Computed values

platinum silicide (Cmcm) was studied in DFT (PBEsol), where its electronic density of states near the Fermi level (within about 0.2 eV) equals 0.258 states/eV per atom, its Fermi-surface average of v<sub>F</sub> equals 4.699 10⁵ m/s, its direction-averaged Drude plasma frequency equals 3.497 eV and its direction-averaged ρλ equals 29.56 10⁻¹⁶ Ω m². Experiment gives PtSi (Pnma) a plasma energy of 3.69 eV (film, IR ellipsometry).

Within hybrid DFT (HSE06), CuGaGe (F-43m) is found to have an electronic density of states near the Fermi level (within about 0.2 eV) of 0.281 states/eV per atom, a Fermi-surface average of v<sub>F</sub> of 12.84 10⁵ m/s, a Voigt–Reuss–Hill shear modulus of 25.56 GPa, a modulus of elasticity (Hill average) of 69.79 GPa, an elastic stiffness coefficient c<sub>11</sub> of 109.1 GPa and an elastic stiffness coefficient c<sub>12</sub> of 74.66 GPa.